DFT results

Q: What does PET-OMat-S (machine-learned potential) give for Bi3Fe2Ni2SbZr4 (space group C2) (remark: without LO-TO splitting)?
A: The ω_max(Γ) is 244 cm⁻¹.

Q: What does HSE06+D3(BJ) give for ZnBiI (zinc bismuth iodide) (space group Cmcm) (in the ZnSbI lattice) (remark: without LO-TO splitting)?
A: The ω_max(Γ) is 217 cm⁻¹.

Task: estimate the r2SCAN result for Na2Ag2TiSe4 (sodium silver titanium selenide) (space group C222) (remark: without LO-TO splitting).
Answer: ω_max(Γ) 324 cm⁻¹

Task: estimate the PET-MAD-S 1.6 (machine-learned potential) result for RuCuZn intermetallic (space group P4/nmm) (remark: without LO-TO splitting).
Answer: ω_max(Γ) 261 cm⁻¹

Task: estimate the HSE06 result for TaMn4Ru intermetallic (space group F-43m) (under biaxial strain of +2% in the (111) plane, other dimensions fixed) (remark: doubtful: the cell isn't fully relaxed; without LO-TO splitting).
Answer: ω_max(Γ) 391 cm⁻¹

Task: estimate the rev-vdW-DF2 result for ordered InP0.75Sb0.25 (space group R3m) (remark: without LO-TO splitting).
Answer: ω_max(Γ) 304 cm⁻¹

Task: estimate the PET-OMat-S (machine-learned potential) result for Sc3In2Al2N7 (scandium indium aluminum nitride) (space group R-3m) (+2% equibiaxial strain in (0001)) (remark: without LO-TO splitting).
Answer: ω_max(Γ) 625 cm⁻¹

Task: estimate the r2SCAN result for CsAuF6 (space group R-3m) (+1% biaxial strain in the (0001) plane, other dimensions held) (remark: without LO-TO splitting).
Answer: ω_max(Γ) 625 cm⁻¹
In experiments on unstrained CsAuF6 (R-3), the highest zone-centre phonon is 640 cm⁻¹ (powder, infrared absorption).

Q: What does PBEsol give for Na2PdH6 (space group Fm-3m) (+3% uniaxial strain along [001], other dimensions held) (remark: without LO-TO splitting)?
A: The ω_max(Γ) is 1958 cm⁻¹.

Q: What does PBEsol give for HfCuZn6 intermetallic (space group P4/mmm) (remark: without LO-TO splitting)?
A: The ω_max(Γ) is 210 cm⁻¹.

Q: What does GFN1-xTB (tight binding) give for ordered GaP0.4As0.6 (space group I-4m2) (remark: without LO-TO splitting)?
A: The ω_max(Γ) is 322 cm⁻¹.

Task: estimate the r2SCAN result for ordered SnS0.2Te0.8 (space group C2/m) (remark: without LO-TO splitting).
Answer: ω_max(Γ) 145 cm⁻¹